Calculated properties

- BaEuSi4 (space group P-3m1): DFT (PBE) net spin moment 1.15 μ_B/atom
- cubic perovskite barium ruthenium trioxide (space group Pm-3m): DFT (r2SCAN) spin polarisation in the vicinity of the Fermi level -52.22 %
- ordered Sn0.3125Ge0.0625Si0.625 (space group P2), +2% biaxial strain in the (100) plane: GFN1-xTB (tight binding) atomic volume 24.7 Å³/atom
- CdZn3O4 (space group Amm2), -1% biaxial strain in the (001) plane: PET-OMAD-S (machine-learned potential) atomic volume 12.7 Å³/atom
- TiSiC2 (space group Cm), at 6 GPa: DFT (r2SCAN) directional harmonic mean hole mass ⟨1/mh*⟩⁻¹ 0.806 m₀
- ordered HfNCl0.5Br0.5, ultrathin sheet: hybrid DFT (HSE06) calculated smallest direct gap 3.589 eV
- SnVSe4 (space group Pc): DFT-LDA (remark: doubtful: it includes the strain energy of another functional's geometry) formation enthalpy -0.38 eV/atom
- AgCuO (space group Cmcm), +3% biaxial strain in the (100) plane, other dimensions held: PBE+D3(BJ) average electron effective mass 3.59 m₀
- TiVO4 (space group P-421m), +1.5% biaxial strain in the (001) plane: PBE+U net spin moment 0.17 μ_B/atom
- CaZn2 (space group Imma), at 3 GPa: DFT (PBEsol) atomic volume 19.1 Å³/atom
- TiC (titanium(IV) carbide) (space group P-6m2): DFT-LDA D(E) averaged from about 0.2 eV below to about 0.2 eV above EF 0.166 states/eV per atom, Fermi velocity averaged over the Fermi surface 2.490 10⁵ m/s
- Si (elemental silicon): DFT (r2SCAN) atomic volume 20.1 Å³/atom [observed: volume = 20.02 Å³/atom (diffraction)]
- Ta2W3 (space group Fmmm): DFT (PBE) atomic volume 16.8 Å³/atom
- Co3Fe (space group C2/m), -1.2% biaxial strain in the (001) plane: SevenNet-0 (machine-learned potential) atomic volume 11.0 Å³/atom
- ZrTiGe2 (space group Pmma): DFT (PBEsol) D(E) averaged from about 0.4 eV below to about 0.4 eV above EF 0.557 states/eV per atom, highest Γ-point phonon frequency of the simulation cell 282.3 cm-1
- L10 AuCu (space group P4/mmm): rev-vdW-DF2 atomic volume 14.8 Å³/atom [observed: volume = 14.39 Å³/atom (diffraction)]
- TiV2Sn (space group I4/mcm): DFT (PBE) unit-cell edge length a 10.28 Å, unit-cell edge length c 5.021 Å
- Hf3ZrN2 (space group Amm2), at 15 GPa: DFT-LDA D(E) averaged from about 0.2 eV below to about 0.2 eV above EF 0.449 states/eV per atom
- SiO2 (space group P6422), +1.5% uniaxial strain along [1-100]: non-SCC DFTB (tight binding) energy relative to the unstrained structure 1.137 meV per atom, applied uniaxial stress (σ > 0 for tension) 1.895 GPa
- ordered CsCl0.6Br0.4 (space group Cmmm): rSCAN (remark: doubtful: it includes the strain energy of another functional's geometry) formation enthalpy -2.14 eV/atom
- ordered Sn0.5Ge0.5 (space group P3m1): DFT (PBEsol) D(E) averaged from about 0.4 eV below to about 0.4 eV above EF 0.161 states/eV per atom
- Cu3AsSe4 (space group I-42m), at 6 GPa: DFT (r2SCAN) D(E) averaged from about 0.2 eV below to about 0.2 eV above EF 0.188 states/eV per atom
- Ca2Mn2N (space group P4/mmm), -1% biaxial strain in the (001) plane: r2SCAN+rVV10 (remark: doubtful: differences from other cells or methods may come from unequal k-meshes, smearings or other settings) largest atomic spin magnetic moment 4.165 μB
- ordered Ge0.7Si0.3 (space group R3m): GFN1-xTB (tight binding) bulk modulus B 73 GPa
- ScHf4N5 (space group I4/m), -1% uniaxial strain along [110]: DFT (PBEsol) D(E) averaged from about 0.2 eV below to about 0.2 eV above EF 0.254 states/eV per atom, energy relative to the unstrained structure 1.646 meV per atom, applied uniaxial stress (σ > 0 for tension) -4.723 GPa
- Al5BN6 (space group P3m1): DFT (r2SCAN) atomic volume 9.7 Å³/atom
- LiNbO3-type nickel titanium trioxide, +2% biaxial strain in the (0001) plane: DFT (PBE) calculated smallest direct gap 1.250 eV
- Ti3Nb3C4 (space group P-3m1), at 2.5 GPa: DFT (PBE) D(E) averaged from about 0.2 eV below to about 0.2 eV above EF 0.454 states/eV per atom
- SnGeSe2 (space group Pmn21): rev-vdW-DF2 directional harmonic mean hole mass ⟨1/mh*⟩⁻¹ 0.225 m₀
- ordered Ba0.5Sr0.5RuO3 (space group Amm2), +1% biaxial strain in the (010) plane, other dimensions held: DFT (PBEsol) average distance from each atom to its closest neighbor 2.118 Å, d_min(Ru–first shell) 1.947 Å, maximum first-shell bond length around ruthenium 2.044 Å
- NaScSi2O6 (space group C2/c): DFT-LDA (remark: doubtful: it includes the strain energy of another functional's geometry) formation enthalpy -3.27 eV/atom
- ZrSi4C3Ge2 (space group R3m), at 3 GPa: DFT (PBEsol) (remark: doubtful) D(E) averaged from about 0.2 eV below to about 0.2 eV above EF 0.317 states/eV per atom